r2SCAN run on Rb2BaCd2Se2S2 [Cm] finished: electron effective mass = 0.28 m₀
HSE06 run on Sn₂TiO₄ [P4₂/mbc], Br_O (next to 1 Sn and 2 Ti), 1 out of 16 finished: theoretical largest eigenvalue gap in the neighborhood of the Fermi level = 1.512 eV, theoretical energy gap between occupied and unoccupied states = 1.512 eV, total spin magnetic moment of the cell = 1 Bohr magnetons, largest local spin magnetic moment μ_spin = 0.360 Bohr magnetons; vs expt.: Sn2TiO4 (P42/mbc): optical gap 1.5 eV (roughly, the onset of the photovoltage, at an unstated temperature, by surface photovoltage spectroscopy, on a powder)